DFT results

[DFT (PBEsol)] NiBrI, 2D slab: nearest-neighbor distance averaged over all atoms = 2.578 angstrom, separation of the outermost nuclei along the surface normal = 2.857 angstrom, lattice constant a = 3.749 angstrom, mean Br-site bond distance (CN = 3) = 2.545 angstrom
[SevenNet-l3i5 (machine-learned potential)] Zr3Ge3N8 in R3, +1.6% biaxial strain in the (0001) plane (remark: doubtful: it relaxed to a cell whose proportions differ from the given one's by over 8%): E_strain = 4.610 meV atom⁻¹, mean biaxial stress (tension positive) = 3.369 GPa
[DFT (PBE)] Cd4HgZnS6 in Cm, at 1 GPa: cell volume per atom = 25 Å^3/atom
[PET-OMAD-S+D3(BJ) (machine-learned potential)] chalcopyrite BeSnAs2: lowest zone-centre optic mode frequency (negative when imaginary) = 69.50 cm-1
[MS2] GaP in P-6m2: ΔE_f = 0.1 eV/atom [measured: GaP (F-43m): formation enthalpy = -24 kcal/mol (298 K)]
[DFT (PBEsol)] Ta4Nb3C7 in R3m, +1% biaxial strain in the (0001) plane: lattice constant a = 3.175 angstrom, c-axis length = 53.51 angstrom, ρ_calc = 11.59 g cm⁻³, nearest-neighbor distance averaged over all atoms = 2.227 angstrom, minimum distance from Ta to its nearest neighbors = 2.221 angstrom, longest Ta–neighbour distance in the first coordination sphere = 2.235 angstrom
[DFT (PBEsol)] LiAuSe in P63/mmc: ΔE_f = -0.5 eV/atom
[BLYP] CaBi2 in Cmcm: ΔE_f = -0.5 eV/atom
[PBE+D3(BJ)] wurtzite CuI (remark: without LO-TO splitting): highest optical phonon frequency at Γ = 156 cm-1 [measured: CuI (F-43m): highest zone-centre phonon = 126 cm⁻¹ (300 K, inelastic neutron scattering)]
[WC] WO3 in P4/nmm, -1.6% biaxial strain in the (001) plane (remark: without LO-TO splitting): highest optical phonon frequency at Γ = 1101 cm-1
[DFT (PBEsol)] Hf2ZrTiO8 in Amm2 (remark: doubtful): harmonic mean of the directional hole effective masses = 1.637 mₑ
[PW91] BaZnOSe in Pm, +1.5% biaxial strain in the (001) plane: electron effective mass m* = 0.38 mₑ